Within diffusion Monte Carlo on cohesion (with LDA's fixed nodes), orthorhombic MgB4 [Pnma] is found to have a cohesive energy E_coh from diffusion quantum Monte Carlo of 5.26 eV atom⁻¹. monoclinic Cu2CdGeTe2Se2 [C2] was studied in r2SCAN, where its calculated band gap equals 0.15 eV. cubic antiperovskite Ca3PN was studied in AFQMC on cohesion (against r²SCAN), where its auxiliary-field quantum Monte Carlo correction to the cohesive energy equals -0.23 eV atom⁻¹. Within r²SCAN+DMFT at 600 K with a fixed double counting, monoclinic Ti4Ta2C5 [C2/m] is found to have a proportion of states on the magnetic ions at the poorer edge of the DMFT band gap, defined as 0 if the gap is absent or set by a broad band of 0.00 %. Within r2SCAN, cubic K2SiH6 [Fm-3m] is found to have a decomposition energy per H2 released of 0.55 eV per molecule and a relative mass loss Δm/m_0 for the first H2 release step of 3.59 %. Within HSE06, with r²SCAN's spin-orbit correction, trigonal Cd5TeSe4 [P3m1] is found to have a calculated bandgap of the PV cell absorber of 0.58 eV. Experiment gives CdSe0.8Te0.2 (alloy, P63mc) a band gap of 1.56 eV (film, optical absorption). triclinic CsHPO3F [P-1] was studied in AFQMC on cohesion (with the RPA's size correction), where its cohesive energy from auxiliary-field quantum Monte Carlo equals 4.54 eV atom⁻¹ and its relative correlation contribution to the cohesive energy equals 37 %. Within r2SCAN, Ruddlesden-Popper Sr3Mo2O7 [I4/mmm] is found to have a bulk elastic modulus of 159 GPa. orthorhombic BeB2C2 [Pmmn] was studied in AFQMC on cohesion (with the RPA's size correction), where its cohesive energy from auxiliary-field quantum Monte Carlo equals 6.282 eV atom⁻¹ and its relative correlation contribution to the cohesive energy equals 25 %. Within r2SCAN, WCoB [Pnma] is found to have a bulk elastic modulus of 357 GPa. Cs2CeCl6 [P-3m1] was studied in r2SCAN, where its ρ_calc equals 3.43 g/cm^3, its energy relative to competing phases equals -88 meV atom⁻¹ and its atomisation energy per atom equals 3.83 eV atom⁻¹. Within r²SCAN+DMFT at 600 K with a fixed double counting, Sc2V2C3 [P4/mmm] (double counting: fixed, bands: r2scan, kelvin: 600) is found to have a proportion of states on the magnetic ions at the poorer edge of the DMFT band gap, defined as 0 if the gap is absent or set by a broad band of 0.00 %. Within r2SCAN, the (110) tetragonal CaLa2Bi2 surface [P4/mbm] is found to have a WF of 3.08 eV. Within r²SCAN+rVV10, the (10-14) rhombohedral La2SnSe surface [R-3m] is found to have a surface formation energy of 0.71 J/m². Within r2SCAN, SrSiO3 [P-1] is found to have a shear elastic modulus of 36 GPa and a tensile modulus of 93 GPa. Within r²SCAN+rVV10, tetragonal CuInGeSe4 [I-4] is found to have a ρ_calc of 5.35 g/cm^3, an energy relative to competing phases of -4 meV atom⁻¹ and an atomisation energy per atom of 3.54 eV atom⁻¹. Within r²SCAN+rVV10, RbEr2Cu3Se5 [Cmcm] (remark: 4f moments left out) is found to have a magnetic moment of 0.00 Bohr magnetons per atom. Within r²SCAN, under hydrostatic pressure, tetragonal YCo9Si4 [I4/mcm] is found to have a bulk modulus B under hydrostatic conditions of 199 GPa. Th6Mn23-type Zr6Fe23 was studied in r2SCAN, where its bulk elastic modulus equals 148 GPa. Within r2SCAN, tetragonal NiRhAs [P4/nmm] is found to have a shear elastic modulus of 72 GPa and a tensile modulus of 193 GPa. Within r2SCAN, tetragonal TiIn [P4/mmm] is found to have a ρ_calc of 6.98 g/cm^3, an energy relative to competing phases of -25 meV atom⁻¹, an atomisation energy per atom of 3.80 eV atom⁻¹ and a density of states at the Fermi energy of 0.38 per eV per atom. Within r2SCAN, monoclinic RbLiCdO2 [C2/m] is found to have a formation energy from the elements of -1.47 eV atom⁻¹. Within r2SCAN, monoclinic Sr3Si2As4 [C2/c] is found to have a calculated band gap of 1.25 eV. monoclinic Ge3As2P [C2/m] was studied in r²SCAN+rVV10, where its magnetic moment equals 0.00 Bohr magnetons per atom.